Al4Ru5Mo in No. 123 by PET-MAD-S 1.6 (machine-learned potential) (remark: without LO-TO splitting) -> ω_max(Γ) 369 cm^-1
Mg3ZnGe4O12 in C2 by r²SCAN -> electron effective mass m* 0.35 mₑ
InPd in No. 194 by SevenNet-0 (machine-learned potential) (remark: without LO-TO splitting) -> ω_max(Γ) 190 cm^-1
AlGa3N2As2 in No. 8 by PBEsol -> heat of formation -0.23 eV atom⁻¹
MoTaN2 in No. 174 by MS0 -> heat of formation -0.67 eV atom⁻¹
MgCd2ZnS4 in R3m by AM05+U -> theoretical smallest valence-to-conduction band gap at the same k-point 1.545 eV
AlGa5P6 in No. 156 by r²SCAN -> a 3.858 angstrom, c-axis length 18.90 angstrom, density 3.826 g cm⁻³, mean NN distance 2.361 angstrom
SrBaRb2Sb2 in No. 115 by SevenNet-l3i5 (machine-learned potential) -> second-order elastic constant C44 3.67 GPa, isotropic Poisson ratio (VRH) 0.357, aggregate compressional wave velocity V_P 2.528 km s⁻¹, polycrystalline shear wave velocity 1.193 km s⁻¹, Debye temperature derived from elastic moduli 109.3 K
PtMgTe in No. 216 by PET-MAD-S 1.6 (machine-learned potential) (remark: without LO-TO splitting) -> ω_max(Γ) 216 cm^-1
Co4Mn in No. 87 by r²SCAN (remark: doubtful) -> volume per atom 11.5 Å^3/atom
Rb4SeTe in No. 166 by r²SCAN (remark: without LO-TO splitting) -> ω_max(Γ) 104 cm^-1
Ti2SnSe6 in P-3m1, on the lattice of Hf2SnSe6 by r2SCAN+D3(BJ) (remark: without LO-TO splitting) -> ω_max(Γ) 265 cm^-1
CuAgV2 in No. 99 by HSE06 -> theoretical E_gap 0.00 eV
cubic ReO3, P = 3 GPa by PBEsol -> lowest optical phonon frequency at Γ (imaginary shown as negative) 372.4 cm^-1, e-ph coupling constant 0.197, conduction-electron mean free path at 300 K 27.24 nm
Cr2YSiP in No. 107 by HSE06 (remark: not the ground state; doubtful) -> volume per atom 16.8 Å^3/atom
AsTe2 in No. 12 by vdW-DF3-opt1 -> lowest optical phonon frequency at Γ (imaginary shown as negative) 47.21 cm^-1
Ag4Si in No. 65, in the unit cell of Pd4Si by PBEsol -> resistivity ρ at 300 K 5.6 μΩ·cm
FeLiI4 in No. 82 by PET-OMat-S (machine-learned potential) (remark: not the ground state) -> lowest optical phonon frequency at Γ (imaginary shown as negative) 22.17 cm^-1
In2Ir in No. 225 by PBEsol (remark: without LO-TO splitting) -> ω_max(Γ) 151 cm^-1
AlInMn2 in No. 123 by rev-vdW-DF2 -> volume per atom 14.7 Å^3/atom
Rh3Y2LaC6 in No. 5 by SevenNet-l3i5 (machine-learned potential) -> incompressibility 135 GPa
Ti3HfSi2C6 in No. 156, -1.5% biaxial strain parallel to (0001) by r²SCAN -> volume per atom 12.4 Å^3/atom
Cd2SSe in No. 141 by HSE06 -> heat of formation -0.63 eV atom⁻¹
In2Y2Se3S3 in No. 1 by PBEsol -> incompressibility 63 GPa
Sc2SeS in No. 166 by WC -> density of states within about 0.2 eV of the Fermi energy 0.513 states/eV per atom, mean carrier speed at the Fermi energy 3.974 10⁵ m/s
TiRhCu2Al8 in P422 by HSE12s -> density of states within about 0.4 eV of the Fermi energy 0.374 states/eV per atom
Al3InSb4 in No. 8 by r²SCAN -> a 14.70 angstrom, b-axis length 4.434 angstrom, c-axis length 7.675 angstrom, density 4.605 g cm⁻³, mean NN distance 2.686 angstrom, lattice angle β of the conventional cell 100.0 degrees
2H-WSe2, P = 3 GPa by GFN1-xTB (tight binding) -> theoretical smallest valence-to-conduction band gap at the same k-point 2.026 eV; vs experiment: WSe2 (P63/mmc) at ambient pressure: smallest direct gap 1.62 eV (300 K, piezoreflectance)
GaZnTiAl in No. 47 by PBEsol -> density of states within about 0.2 eV of the Fermi energy 0.291 states/eV per atom, mean carrier speed at the Fermi energy 6.545 10⁵ m/s, G_Hill 82.23 GPa, E_Hill 200.1 GPa, direction-averaged ω_p 5.107 eV, directionally averaged resistivity–mean free path product 14.23 10⁻¹⁶ Ω m²
KCuS in Cmcm by N12 -> volume per atom 21.2 Å^3/atom
ZrNbAs in I4/mmm, -1.6% biaxial strain in the (001) plane by PBEsol -> volume per atom 17.6 Å^3/atom
Li2CdGeSe2Te2 in C2 by vdW-DF3-opt2 -> hole eff. mass (directional harmonic avg.) 0.442 mₑ